Computed values

Compound	Symmetry	System	Theory	Remark	Result	lab value
TaWO4	Cm	neutral W-on-Ta antisite, 36-atom cell	r2SCAN+D3(BJ)	-	density of electronic states g(E) within roughly 0.4 eV on either side of the Fermi level 0.254 states/eV per atom	-
TaNb2WP4	Pmm2	neutral N interstitial, 32-atom cell	PBEsol	doubtful: the average over energy may be far from the value at the Fermi level itself, and can even change the other way	density of electronic states g(E) within roughly 0.4 eV on either side of the Fermi level 0.335 states/eV per atom	-
barium palladium antimonide (BaPdSb2)	P2_1/m	neutral barium vacancy, 32-atom supercell	r2SCAN+SOC	-	density of electronic states g(E) within roughly 0.4 eV on either side of the Fermi level 0.393 states/eV per atom	-
manganese copper oxide (MnCuO2)	I4_122	-	PBEsol	-	density of electronic states g(E) within roughly 0.4 eV on either side of the Fermi level 0.494 states/eV per atom; spin polarization around the Fermi energy 6.60 %; max. atomic spin moment ms 2.969 μB	MnCuO2 (triclinic, magnetically ordered, P-1): ordered moment 3.05 μB (powder, for Mn, earlier neutron diffraction)
Sr2Pt4Ga3Bi	C222	Li substituting for Ga (4-fold site), 1 in 9	PBEsol	-	density of electronic states g(E) within roughly 0.4 eV on either side of the Fermi level 0.464 states/eV per atom	-
intermetallic V3Ru	Fm-3m	neutral vanadium vacancy (next to 8 V), 32-atom supercell	MS0	-	density of electronic states g(E) within roughly 0.4 eV on either side of the Fermi level 0.719 states/eV per atom	-
scandium vanadium fluoride (ScVF6)	Fm-3m	-	LDA	-	density of electronic states g(E) within roughly 0.4 eV on either side of the Fermi level 0.488 states/eV per atom; spin polarization around the Fermi energy 100 %; max. atomic spin moment ms 1.962 μB	-
intermetallic SrPdAuGa2	Cmme	substitutional platinum on the palladium site, on 1 of 6 sublattice sites	HSE06	-	density of electronic states g(E) within roughly 0.4 eV on either side of the Fermi level 0.394 states/eV per atom	-
intermetallic GdV6Sn6	P6/mmm	-	PBEsol	-	density of electronic states g(E) within roughly 0.4 eV on either side of the Fermi level 0.658 states/eV per atom; spin polarization around the Fermi energy -5.82 %; max. atomic spin moment ms 7.043 μB	-
intermetallic Cu2Pt2NiAl5	Amm2	-	PBEsol	-	density of electronic states g(E) within roughly 0.4 eV on either side of the Fermi level 0.285 states/eV per atom; maximum phonon frequency at Γ (simulation cell) 349.2 1/cm	-
intermetallic TaCo2Cu	P4/mmm	-	r²SCAN	-	density of electronic states g(E) within roughly 0.4 eV on either side of the Fermi level 0.277 states/eV per atom	-
GeSiC	P-3m1	neutral silicon-on-germanium antisite, 24-atom supercell	GFN1-xTB (tight binding)	-	density of electronic states g(E) within roughly 0.4 eV on either side of the Fermi level 0.143 states/eV per atom	-
MoTi8Si3C3	Cmcm	well-separated dopants	r²SCAN	-	density of electronic states g(E) within roughly 0.4 eV on either side of the Fermi level 0.525 states/eV per atom; energy of the pair relative to the two isolated defects 0.198 eV	-
Co2Sn13	P-1	-	HSE06	-	density of electronic states g(E) within roughly 0.4 eV on either side of the Fermi level 0.325 states/eV per atom	-
tungsten diboride	R-3m	neutral boron vacancy, 36-atom supercell	r²SCAN	-	density of electronic states g(E) within roughly 0.4 eV on either side of the Fermi level 0.214 states/eV per atom	-
Mg3Ir2PtIn3	P-62m	-	r2SCAN+SOC	-	density of electronic states g(E) within roughly 0.4 eV on either side of the Fermi level 0.410 states/eV per atom	-
zirconium nickel silicide (ZrNi2Si2)	I4/mmm	substitutional aluminum on the nickel site, on 1 of 10 sublattice sites	HSE06	-	density of electronic states g(E) within roughly 0.4 eV on either side of the Fermi level 0.320 states/eV per atom	-
intermetallic TaMo10	C2/m	neutral molybdenum vacancy (site 4 of 5), 33-atom supercell	PBEsol	-	density of electronic states g(E) within roughly 0.4 eV on either side of the Fermi level 0.643 states/eV per atom	-
intermetallic Pd3In	Pm-3m	substitutional cadmium on the palladium site, on 1 of 24 sublattice sites	optB88-vdW	-	density of electronic states g(E) within roughly 0.4 eV on either side of the Fermi level 0.643 states/eV per atom	-
MgLa2Zn3In4	P-4m2	neutral In-on-Zn antisite (4-fold site), 30-atom cell	PBEsol	-	density of electronic states g(E) within roughly 0.4 eV on either side of the Fermi level 0.331 states/eV per atom	-
indium	P6_3/m	lead substitutional (8-fold site), on 1 of 24 sublattice sites	r²SCAN	doubtful: the cells may differ in a second way, such as a distortion that only some of them made, so their differences needn't come from the stated change	density of electronic states g(E) within roughly 0.4 eV on either side of the Fermi level 0.433 states/eV per atom	-
Y4CBiSb	Cmcm	-	r²SCAN	-	density of electronic states g(E) within roughly 0.4 eV on either side of the Fermi level 0.684 states/eV per atom; energy of mixing ΔE_mix (reference states: Y4CSb2 and Y4CBi2, both in space group I4/mmm) 2.077 meV/atom	-
silicon monotelluride	R-3m	substitutional nickel on the silicon site, on 1 of 14 sublattice sites	rVV10	-	density of electronic states g(E) within roughly 0.4 eV on either side of the Fermi level 0.320 states/eV per atom	-
platinum thallium phosphide (Pt5TlP)	P4/mmm	neutral thallium-on-phosphorus antisite, 28-atom supercell	HSE06	-	density of electronic states g(E) within roughly 0.4 eV on either side of the Fermi level 0.243 states/eV per atom	-